{"compound": "ZnTa2O6", "space_group": "Pbcn", "method": "r²SCAN", "formation energy [eV per atom]": -2.79}
{"compound": "cubic TaRuP", "space_group": "F-43m", "method": "HSE", "calculated least direct gap [eV]": 2.30}
{"compound": "trigonal ordered Ga2SiAsTe0.5Se1.5", "space_group": "P3m1", "method": "HSE", "calculated band gap [eV]": 1.21}
{"compound": "calcite-type AlBO3", "space_group": "R-3c", "system": "temperature: 300", "method": "Boltzmann equation in PET-MAD, on a structure that the potential relaxed and DFT didn't", "mean lattice thermal conductivity at 300 K by the Boltzmann equation in a learned potential [W/(m K)]": 40.60, "lattice thermal conductivity in its best direction at 300 K by the Boltzmann equation in a learned potential [W/(m K)]": 41.01, "lattice thermal conductivity in its worst direction at 300 K by the Boltzmann equation in a learned potential [W/(m K)]": 39.78, "ratio of the best direction's lattice thermal conductivity to the worst's at 300 K by the Boltzmann equation in a learned potential": 1.03, "mean lattice thermal conductivity with one isotope of each element at 300 K by the Boltzmann equation in a learned potential [W/(m K)]": 41.17, "mean width of the phonons, as a share of their frequency, at 300 K by the Boltzmann equation in a learned potential [%]": 0.59}
{"compound": "L12 TiAl3", "space_group": "Pm-3m", "system": "spin-orbit: if heavy", "method": "linear response in r2SCAN", "electron-phonon coupling λ": 0.33}
{"compound": "orthorhombic Hg2PoSe", "space_group": "Pmmn", "system": "(021) surface", "method": "r2SCAN+rVV10", "remark": "perhaps lowered by a distortion", "surface energy [J/m²]": 0.06}
{"compound": "rhombohedral AlF3", "expt.": "volume = 10.90 Å³/atom (diffraction)", "method": "r²SCAN", "volume [Å³ per atom]": 10.7}
{"compound": "tetragonal LiZn2GaO4", "space_group": "I-42m", "system": "temperature: 300", "method": "Boltzmann equation in PET-MAD, on a structure that the potential relaxed and DFT didn't", "mean lattice thermal conductivity at 300 K by the Boltzmann equation in a learned potential [W/(m K)]": 23.84, "lattice thermal conductivity in its best direction at 300 K by the Boltzmann equation in a learned potential [W/(m K)]": 25.73, "lattice thermal conductivity in its worst direction at 300 K by the Boltzmann equation in a learned potential [W/(m K)]": 22.90, "ratio of the best direction's lattice thermal conductivity to the worst's at 300 K by the Boltzmann equation in a learned potential": 1.12, "mean lattice thermal conductivity with one isotope of each element at 300 K by the Boltzmann equation in a learned potential [W/(m K)]": 25.43, "mean width of the phonons, as a share of their frequency, at 300 K by the Boltzmann equation in a learned potential [%]": 1.09}
{"compound": "triclinic Al6As4O15", "space_group": "P-1", "system": "temperature: 300", "method": "r²SCAN", "lattice thermal conductivity along c at 300 K by the Boltzmann equation in r2SCAN [W/(m K)]": 6.26}
{"compound": "In2Al3BiSb4", "space_group": "R3m", "system": "(11-20) surface", "method": "r2SCAN+rVV10", "surface energy [J/m²]": 0.58}
{"compound": "orthorhombic DyNiSn4", "space_group": "Cmmm", "method": "r²SCAN", "root-mean-square Fermi velocity [10⁵ m/s]": 6.46, "ratio of the middle to the lowest plasma frequency": 1.4}
{"compound": "orthorhombic NaCuO", "space_group": "Cmme", "expt.": "NaCuO (I4/m): volume = 15.31 Å³/atom (diffraction)", "method": "r²SCAN", "volume [Å³ per atom]": 13.5}
{"compound": "trigonal Te9S", "space_group": "P3121", "method": "r²SCAN", "shear modulus [GPa]": 10, "Young's modulus [GPa]": 25}
{"compound": "cubic MgHf6N8", "space_group": "Fm-3m", "method": "r²SCAN", "magnetic moment [μB per atom]": 0.00}
{"compound": "In11S16", "space_group": "P-4m2", "method": "r²SCAN", "density [g/cm³]": 4.54, "energy above competing phases [meV/atom]": 18, "cohesive energy [eV/atom]": 3.46, "states at Fermi level [per eV per atom]": 0.14}
{"compound": "orthorhombic MoRu6Al5", "space_group": "Immm", "method": "r²SCAN", "formation energy [eV per atom]": -0.67}
{"compound": "monoclinic AlV3O6F2", "space_group": "C2/m", "method": "r2SCAN+U", "largest atomic moment [μB]": 1.46, "magnetisation [T]": 0.37, "lead of parallel spins over the best other order [meV per magnetic atom]": 13}
{"compound": "rhombohedral Sc3Zr2N4", "space_group": "R-3m", "method": "r²SCAN", "shear modulus [GPa]": 91, "Young's modulus [GPa]": 232}
{"compound": "orthorhombic NaGeSi5", "space_group": "Pnma", "method": "r²SCAN", "bulk modulus [GPa]": 78}
{"compound": "Zr2AsTe", "space_group": "P63/mmc", "method": "r²SCAN", "volume [Å³ per atom]": 22.8}
{"compound": "rhombohedral Ba3Tb4O9", "space_group": "R32", "system": "(02-27) surface", "method": "r²SCAN", "surface energy [J/m²]": 0.93}
{"compound": "rhombohedral Ba3Th3Cu6Sb8", "space_group": "R3", "method": "HSE", "calculated least direct gap [eV]": 0.72}
{"compound": "beta-GaN", "system": "temperature: 300", "expt.": "GaN (P63mc): thermal conductivity = 200 W/(m K) (along c)", "method": "HSE", "lattice thermal conductivity along c at 300 K by the Boltzmann equation in HSE06 [W/(m K)]": 226.32, "rise in the lattice thermal conductivity in HSE06 at 300 K with one isotope of each element [%]": 44.2}
{"compound": "tetragonal Pt2TiO6", "space_group": "P42/mnm", "method": "HSE", "calculated least direct gap [eV]": 2.36, "density [g/cm³]": 9.30, "energy above competing phases [meV/atom]": 5}
{"compound": "BeO", "space_group": "P42/mnm", "expt.": "BeO (P63mc): thermal conductivity = 2.5 W/(cm K) (approximate); BeO (bromellite, P63mc): thermal conductivity = 370 W/(m K) (in the basal plane)", "method": "r²SCAN", "lattice thermal conductivity along a at 300 K by the Boltzmann equation in r2SCAN [W/(m K)]": 160.80, "lattice thermal conductivity along b at 300 K by the Boltzmann equation in r2SCAN [W/(m K)]": 160.80, "lattice thermal conductivity along c at 300 K by the Boltzmann equation in r2SCAN [W/(m K)]": 296.65, "free path beyond which half of the heat is carried at 300 K by the Boltzmann equation in r2SCAN [nm]": 106.7, "mean lattice thermal conductivity with one isotope of each element at 300 K by the Boltzmann equation in r2SCAN [W/(m K)]": 207.76, "share of the heat-carrying phonons' scattering that is by four-phonon collisions at 300 K by the Boltzmann equation in r2SCAN [%]": 4.3}
{"compound": "Co2MnAl", "space_group": "Fm-3m", "method": "r²SCAN", "shear modulus [GPa]": 118, "Young's modulus [GPa]": 295}
{"compound": "hexagonal K3LiCuSiAs3", "space_group": "P-6", "system": "(0001) surface", "method": "r2SCAN+rVV10", "surface energy [J/m²]": 0.59}
{"compound": "SnWO4", "space_group": "Cmmm", "method": "r2SCAN+U", "magnetic moment [μB per atom]": 0.00}
{"compound": "VReS4", "space_group": "Pmma", "system": "temperature: 300", "method": "r2SCAN+rVV10", "lattice thermal conductivity in its best direction at 300 K by the Boltzmann equation in r2SCAN [W/(m K)]": 80.70, "mean lattice thermal conductivity with one isotope of each element at 300 K by the Boltzmann equation in r2SCAN [W/(m K)]": 47.12, "share of the heat-carrying phonons' scattering that is by four-phonon collisions at 300 K by the Boltzmann equation in r2SCAN [%]": 2.3, "free path beyond which half of the heat is carried at 300 K by the Boltzmann equation in r2SCAN [nm]": 162.4, "lattice thermal conductivity along a at 300 K by the Boltzmann equation in r2SCAN [W/(m K)]": 3.07, "lattice thermal conductivity along b at 300 K by the Boltzmann equation in r2SCAN [W/(m K)]": 80.70}
{"compound": "trigonal V2Mn5Co2Al3", "space_group": "P-3m1", "system": "(11-20) surface", "method": "r²SCAN", "work function [eV]": 4.62}
{"compound": "monoclinic Zn2Re2O9", "space_group": "C2/m", "method": "r²SCAN", "volume [Å³ per atom]": 15.7}
{"compound": "cubic ZrNb7", "space_group": "Im-3m", "method": "anisotropic Eliashberg theory in PBEsol", "superconducting temperature by anisotropic Eliashberg theory [K]": 16.8}